Within DFT-r2SCAN, rhombohedral Li1 Sb1 Te2 (space group #166) is found to have a calculated smallest direct gap of 1.040 eV.

Within HSE06+D3, HP1-SiS2 (space group P21/c) (at 2 GPa) is found to have a lowest optical phonon frequency at Γ (imaginary shown as negative) of 87.64 cm^-1.

Within DFT-HSE06, tetragonal RuNi3 intermetallic (space group #139) is found to have a ΔEf of 0.29 eV/atom.

In3Se2S2 (space group C2/m) (-3% biaxial strain in the (001) plane) was studied in DFT-r2SCAN (remark: without LO-TO splitting), where its highest Γ-point phonon frequency equals 249 cm^-1.

Within DFT-r2SCAN, 2H-BaNiO3 (space group #194) (uniaxial strain ε = -2% along [0001]) is found to have a cell volume per atom of 13.0 Å^3/atom. Experiment gives unstrained BaNiO3 (P63/mmc) a volume of 13.20 Å³/atom (diffraction).

tetragonal Al1 Na1 O4 Si1 (space group #82) was studied in DFT-PBEsol (remark: without LO-TO splitting), where its highest Γ-point phonon frequency equals 962 cm^-1.

Within DFT-HSE06, rhombohedral Cd2 S3 Te2 Zn3 (space group #160) is found to have a calculated VBM–CBM gap of 0.62 eV.

Within DFT-PBEsol, orthorhombic Ca1 Co2 Ge1 Si1 (space group #42) is found to have a cell volume per atom of 15.1 Å^3/atom.

Within DFT-r2SCAN, hexagonal Hf2BiN (hafnium bismuth nitride) (space group #194) is found to have a DOS within ~0.2 eV of EF of 0.399 states/eV per atom.

Within DD-r2SCANH, cubic ZrPtGe (zirconium platinum germanide) (space group #216) (under 4.5 GPa) is found to have a calculated smallest direct gap of 2.468 eV.

Within PET-OMat-S+D3(BJ) (machine-learned potential), rhombohedral Ge1 Sb1 Se3 (space group #148) (uniaxial strain ε = -0.5% along [1-100]) (remark: without LO-TO splitting) is found to have a highest Γ-point phonon frequency of 305 cm^-1.

Within rev-vdW-DF2, orthorhombic C3 Ge1 Si4 (space group #25) (ε_biax = +2% in the (001) plane, all other strains zero) is found to have a DOS within ~0.2 eV of EF of 0.107 states/eV per atom and a mean in-plane stress σ∥ (positive = tensile) of 6.879 GPa.